{"formula": "orthorhombic CsRbPdH4", "sg": "Pmmm, orthorhombic", "xc": "DFT-HSE06", "remark": "without LO-TO splitting", "top optical phonon [cm⁻¹]": 1846}
{"formula": "rhombohedral Lu2RuNi3", "sg": "R-3m, rhombohedral", "xc": "PET-OMat-S (machine-learned potential)", "remark": "without LO-TO splitting", "top optical phonon [cm⁻¹]": 277}
{"formula": "tetragonal Sr2MgLi", "sg": "P4mm, tetragonal", "xc": "DFT-HSE06", "remark": "without LO-TO splitting", "top optical phonon [cm⁻¹]": 252}
{"formula": "tetragonal MgO", "sg": "P4_2/mnm, tetragonal", "case": "under uniaxial strain of -0.5% in the [110] direction", "xc": "DFT-r2SCAN", "remark": "doubtful: differences from other cells or methods may come from unequal k-meshes, smearings or other settings; without LO-TO splitting", "top optical phonon [cm⁻¹]": 635, "experiment": "unstrained MgO (rocksalt, Fm-3m): highest zone-centre phonon 401 cm⁻¹ (powder, IR absorption)"}
{"formula": "SnSi3", "sg": "R-3m", "case": "+3% biaxial strain in the (0001) plane, other dimensions held", "xc": "DFT-r2SCAN", "remark": "without LO-TO splitting", "top optical phonon [cm⁻¹]": 473}
{"formula": "alpha-Hf", "case": "-1% (10-10) biaxial strain", "xc": "PET-MAD-S 1.6 (machine-learned potential)", "remark": "without LO-TO splitting", "top optical phonon [cm⁻¹]": 120}
{"formula": "trigonal Mg2HgZnS4", "sg": "P3m1, trigonal", "xc": "MACE-MPA-0 (machine-learned potential)", "remark": "without LO-TO splitting", "top optical phonon [cm⁻¹]": 360}
{"formula": "rhombohedral Pb3Sn2SeTe4", "sg": "R-3m, rhombohedral", "xc": "DFT-r2SCAN", "remark": "without LO-TO splitting", "top optical phonon [cm⁻¹]": 136}